First-principles data

Au2CdCoZn4 [#166]
functional: PBEsol
average volume per atom: 14.8 Å^3/atom

CdMgTe3Zn [#156]
functional: GW (G₀W₀@PBE)
calculated smallest valence-to-conduction band gap at the same k-point: 1.714 eV

Cu2HN [#160]
functional: r2SCAN
density of states N(E) averaged over approximately E_F ± 0.2 eV: 0.131 states/eV per atom

FePt [#166], AFM, alternating (11-20) planes
functional: PBEsol
average volume per atom: 13.5 Å^3/atom
measured: FePt (P4/mmm): volume 13.80 Å³/atom (diffraction)